* Si5C7 (Cm): r²SCAN cell length a 12.70 Å, b-axis lattice constant 2.769 Å, c-axis lattice parameter 7.285 Å, density ρ 2.959 g cm⁻³, mean NN distance 1.707 Å, interaxial angle β in the conventional cell 100.3 deg
* ZrTi2N3 (P2/m): PBEsol cell length a 5.316 Å, b-axis lattice constant 3.070 Å, c-axis lattice parameter 7.514 Å, density ρ 6.201 g cm⁻³, mean NN distance 2.142 Å, interaxial angle β in the conventional cell 90.13 deg
* PbSiGe2 (R3m): PBEsol cell length a 4.167 Å, c-axis lattice parameter 20.79 Å, density ρ 6.066 g cm⁻³, mean NN distance 2.485 Å, shortest interatomic distance 2.393 Å
* cubic perovskite BaMoO3 (Pm-3m): PBEsol cell length a 4.011 Å; vs measured: a = 4.041 Å (cubic perovskite, 300 K, powder XRD)
* TaWS3Se (P3m1), Sb substituting for Se, 1 in 4: PBE+D3(BJ) cell length a 3.261 Å, c-axis lattice parameter 12.22 Å, mean dopant-site bond length (CN = 3) 2.799 Å, ΔV/V (per-atom volumes) 0.521 %
* MoZrS4 (P-6m2), selenium-on-sulfur substitution (next to 3 Mo), on 1 of 16 sublattice sites: PBE+D3(BJ) cell length a 3.345 Å, c-axis lattice parameter 12.07 Å, mean dopant-site bond length (CN = 3) 2.566 Å, ΔV/V (per-atom volumes) 0.847 %
* Zr2TiN3 (I4/mmm): PBE cell length a 3.187 Å, c-axis lattice parameter 13.51 Å, density ρ 6.593 g cm⁻³, mean NN distance 2.195 Å, shortest interatomic distance 2.172 Å
* TaTiSi4 (F222): PBEsol cell length a 4.778 Å, b-axis lattice constant 8.248 Å, c-axis lattice parameter 8.591 Å, density ρ 6.693 g cm⁻³, mean NN distance 2.536 Å, shortest interatomic distance 2.519 Å
* RuCoAl2 (I4/mmm): PBEsol cell length a 4.103 Å, c-axis lattice parameter 11.68 Å
* Ga4AlN3P2 (Cm), C substituting for N (next to 3 Al and 1 Ga), 1 in 9: PBEsol cell length a 5.875 Å, b-axis lattice constant 3.392 Å, c-axis lattice parameter 14.47 Å, mean dopant-site bond length (CN = 4) 2.001 Å, ΔV/V (per-atom volumes) -0.468 %
* SnGeO4 (Cmmm): PBE cell length a 6.526 Å, b-axis lattice constant 6.642 Å, c-axis lattice parameter 3.082 Å, density ρ 6.347 g cm⁻³, mean NN distance 1.951 Å, shortest interatomic distance 1.911 Å
* Pt2Si (I4/mmm): PBE cell length a 3.971 Å, c-axis lattice parameter 6.006 Å; vs measured: a = 3.933, c = 5.91 Å
* SmMn2Si2 (I4/mmm), antimony-on-silicon substitution, on 1 of 10 sublattice sites: PBEsol cell length a 3.906 Å, c-axis lattice parameter 10.53 Å, mean dopant-site bond length (CN = 5) 2.553 Å, ΔV/V (per-atom volumes) 2.742 %
* Na2FeZnAs2 (P-4m2): PBEsol (remark: not the ground state) cell length a 3.969 Å, c-axis lattice parameter 7.165 Å, density ρ 4.665 g cm⁻³, mean NN distance 2.660 Å, mean interatomic distance between zinc and its 8 nearest neighbouring atoms 2.652 Å
* ScAlO3 (R3c), tin-on-aluminum substitution, on 1 of 8 sublattice sites: LDA cell length a 5.105 Å, c-axis lattice parameter 13.12 Å, mean dopant-site bond length (CN = 6) 2.136 Å, ΔV/V (per-atom volumes) 3.894 %
* sillimanite (Al2SiO5) (Pnma): r²SCAN cell length a 7.671 Å, b-axis lattice constant 5.768 Å, c-axis lattice parameter 7.497 Å; vs measured: a = 7.675, b = 5.775, c = 7.486 Å (diffraction, on the paper's own axes)